Computed values

HSE06, Reuss's bound, as under hydrostatic pressure predicts that szomolnokite (FeSO4·H2O) (C2/c) has a bulk modulus B of 44 GPa. In experiments on FeSO4·H2O (C2/c), the bulk modulus is 45 GPa (high-pressure diffraction).
LDA, Reuss's bound, as under hydrostatic pressure predicts that C₂K₂MgO₆ (R3̄m) has a bulk modulus B of 64 GPa. When C2K2MgO6 (R-3m) is measured, the bulk modulus is 57 GPa (single crystal, synchrotron single-crystal XRD in a diamond-anvil cell).
HSE06+D3 predicts that MgCu2-type Fe₂Zr has a bulk modulus B of 135 GPa. Experimentally, Fe2Zr (Fd-3m) has a bulk modulus of 148.2 GPa (C15 Laves, polycrystal, corrected for porosity, ultrasonic pulse-echo).
revPBE gives A15 GeV₃ a bulk modulus B of 177 GPa. In experiments on GeV3 (Pm-3n), the bulk modulus is 173 GPa (4.2 K).
hybrid DFT (HSE06) gives tetragonal Br₅CsPb₂ (I4/mcm) a bulk modulus B of 12 GPa. In the lab, it shows a bulk modulus of 11.5 GPa (tetragonal layered, high-pressure diffraction).
vdW-DF2 gives rock-salt EuO a bulk modulus B of 89 GPa. When it is measured, the bulk modulus is 118 GPa (high-pressure compression).
r2SCAN+rVV10 gives C15 TaV₂ (Fd3̄m) a bulk modulus B of 213 GPa. In experiments on it, the bulk modulus is 194 GPa (resonant ultrasound spectroscopy).
B3LYP gives chalcopyrite-type GeP₂Zn a bulk modulus B of 73 GPa. In the lab, GeP2Zn (I-42d) shows a bulk modulus of 79 GPa (energy-dispersive x-ray diffraction in a diamond anvil cell).
vdW-DF2 gives orthorhombic HfO₃Pb (Pbam) a bulk modulus B of 116 GPa. As measured, it has a bulk modulus of 142 GPa (orthorhombic perovskite).
RPA predicts that C15 CaAl2 (Fd-3m) (on the r2SCAN structure) has a bulk modulus B of 60 GPa. Experimentally, it has a bulk modulus of 47 GPa.
r2SCAN, Reuss's bound at 300 K predicts that CeCu₂Si₂ (I4/mmm) has a bulk modulus B of 108 GPa. In experiments on it, the bulk modulus is 112 GPa (powder, synchrotron X-ray equation of state in a diamond-anvil cell).
r2SCAN+rVV10, Reuss's bound at 300 K predicts that Ca2N (R-3m) has a bulk modulus B of 33 GPa. As measured, it has a bulk modulus of 45 GPa (synchrotron powder XRD in a diamond-anvil cell at room temperature).